compound; space group; case; theory; V/N [Å3/atom]; lab value
GaAsS4; I-4; pressure: 4.5 GPa; rev-vdW-DF2; 20.5; -
GaInN2; R3m; -; HSE; 13.4; -
In3BP2Sb2; Cm; -; OFR2; 25.4; -
TiTe3; P4/mmm; -; HSE; 28.6; -
Al4N3P; P-43m; pressure: 16 GPa; r²SCAN; 11.6; -
wurtzite GaAs; -; -; GFN1-xTB (tight binding); 24.1; GaAs (F-43m): volume = 22.59 Å³/atom (diffraction)
CsRbO6; Cmmm; -; GGA-PBEsol; 19.4; -
tetradymite (Bi2Te2S); R-3m; -2% uniaxial strain parallel to [11-20]; r2SCAN+rVV10; 31.6; unstrained Bi2Te2S (R-3m): volume = 32.29 Å³/atom (diffraction)
scheelite-type VLuO4; I41/a; -2.4% biaxial strain parallel to (110); GGA-PBEsol; 10.9; unstrained VLuO4 (I41/amd): volume = 12.80 Å³/atom (298 K, diffraction)
Ba3Al2Zn; P4/mmm; -; GGA-PBEsol; 32.8; -
ZnTlInSnP4; I-4; -; PBEsol+D3(BJ); 23.4; -
AlCu; P4mm; -; PET-OMat-S (machine-learned potential); 13.5; AlCu (C2/m): volume = 14.03 Å³/atom (diffraction)